Computed values

Calculations on Cu<sub>3</sub>Sr<sub>2</sub>O<sub>5</sub> (space group Cmmm, orthorhombic) with r2SCAN+rVV10 yield a volume of 13.0 Å³ per atom.
When Os2PrSi2 (I4/mmm) is measured, the volume is 17.20 Å³/atom (diffraction). Calculations on Os<sub>2</sub>PrSi<sub>2</sub> (space group I4/mmm, tetragonal) with r2SCAN yield a volume of 17.6 Å³ per atom.
With r2SCAN, we obtain for VMg<sub>2</sub>N<sub>3</sub> (space group Cmc2<sub>1</sub>, orthorhombic) a volume of 12.0 Å³ per atom.
Calculations on Zn<sub>4</sub>MoZr<sub>5</sub> (space group P4/mmm, tetragonal) with r2SCAN yield a volume of 18.5 Å³ per atom.
With r2SCAN, we obtain for InLaO (space group P4/nmm, tetragonal) a volume of 23.9 Å³ per atom.
With r2SCAN, we obtain for ZnYGe (space group P6<sub>3</sub>/mmc, hexagonal) a volume of 20.1 Å³ per atom.
Calculations on InSr (space group Pm-3m, cubic) with r2SCAN yield a volume of 33.4 Å³ per atom.
In the lab, Ta2Te3 (C2/m) shows a volume of 25.83 Å³/atom (diffraction). With r2SCAN+rVV10, we obtain for Ta<sub>2</sub>Te<sub>3</sub> (space group C2/m, monoclinic) a volume of 26.5 Å³ per atom.
Calculations on HfSi<sub>2</sub>O<sub>6</sub> (space group C2/c, monoclinic) with r2SCAN yield a volume of 12.7 Å³ per atom.
Calculations on AlLi<sub>2</sub>F<sub>5</sub> (space group Cmcm, orthorhombic) with r2SCAN yield a volume of 10.7 Å³ per atom.
With r2SCAN, we obtain for ZnIrZr<sub>2</sub> (space group Fm-3m, cubic) a volume of 18.1 Å³ per atom.
Calculations on FeIr (space group Pm-3m) with r2SCAN yield a volume of 13.4 Å³ per atom.
Calculations on chalcopyrite BeSnAs2 (space group I-42d) with r2SCAN+rVV10 yield a volume of 22.0 Å³ per atom.